Calculated properties

formula  symmetry  case  theory  volume [Å³ per atom]  experiment
O₈Sr₃TlV₂  No. 39  -  PBE+U  14.0  -
GeSc2Se2Te2  I-4m2  -  DFT (PBE)  26.7  -
BiInNi₂  No. 31  -  DFT (PBE)  17.9  -
4H-CSi  -  ε_biax = +1% in the (101̄0) plane  MACE-MPA-0 (machine-learned potential)  10.7  unstrained CSi (R3m): volume 10.34 Å³/atom (diffraction)
B₂CoFe₃  No. 42  ε_biax = -0.8% in the (010) plane  PET-OMat-S (machine-learned potential)  8.9  -
WMoN2  P-3m1  at 16 GPa  PET-OMAD-S (machine-learned potential)  9.5  -
Al₄As₄In₃P₃  No. 160  -  DFT (PBEsol)  23.9  -
GeNiSi  F-43m  +2% biaxial strain in the (001) plane  PET-MAD-S 1.6 (machine-learned potential)  14.4  -
MgZn2O3  P3m1  at 4 GPa  PET-MAD-S 1.6 (machine-learned potential)  11.5  -
O₂RuS₂Sr₂  No. 44  ε_biax = -1% in the (001) plane  SevenNet-l3i5 (machine-learned potential)  18.2  -
hessite (Ag₂Te)  -  ε_biax = +1.5% in the (001) plane  SevenNet-l3i5 (machine-learned potential)  23.7  unstrained Ag2Te (P21/c): volume 22.56 Å³/atom (297 K, diffraction)
As₂B₅P₃  No. 160  [0001] axis strained uniaxially by +3%  DFT (PBEsol)  12.7  -
O₄SiTi  No. 65  -  DFT (PBE)  9.4  -
Ti6AlSiC4  P-6m2  -  DFT (PBE)  12.4  -
Al₆Er₂NiSi₄  No. 166  -  DFT (PBE)  18.8  -
AlNb  No. 187  -  DFT (PBE)  17.3  -
HfO₆Si₂  No. 21  pressure: 3 GPa  PET-OMat-S+D3(BJ) (machine-learned potential)  16.5  -
cubic CeO₂  -  [111] axis strained uniaxially by +1.5%  DFT (PBE)  13.6  unstrained CeO2 (Fm-3m): volume 13.20 Å³/atom (diffraction)
B₃CrMo₃  No. 63  -  DFT (PBE)  10.6  -
KNaNb2O6  R3m  -  DFT (PBE)  13.1  -
As₂GaIn₂P  No. 8  ε_biax = -1% in the (001) plane  r2SCAN+D4  25.0  -
MoTaTe₄  No. 187  ε_biax = -2.4% in the (0001) plane  rev-vdW-DF2  25.2  -
AlB₆Sb₇  No. 8  -  DFT (PBE)  19.9  -
Cd₂S₃Zn  No. 119  ε_biax = -1.5% in the (001) plane  AM05  23.1  -
Ge₂SbTe₅Y  No. 156  ε_biax = +1.5% in the (0001) plane  rev-vdW-DF2  30.8  -
ordered AsTa₀.₅Nb₀.₅O₄  No. 6  -  DFT (PBE)  13.2  -
SiTe₃Zn  No. 161  -  MACE-MPA-0 (machine-learned potential)  27.0  -
GeMg₂O₆Ti  No. 146  -  SevenNet-l3i5 (machine-learned potential)  10.3  -
N₈Si₃Zr₃  No. 5  -  DFT (PBEsol)  11.8  -
YAg3B  Pm-3m  -  DFT-LDA  16.9  -
ZnIn2Te4  I-4  -1.6% biaxial strain in the (001) plane  PBE+D3  33.2  -
CaCu5  P6/mmm  -  MACE-MPA-0 (machine-learned potential)  15.4  -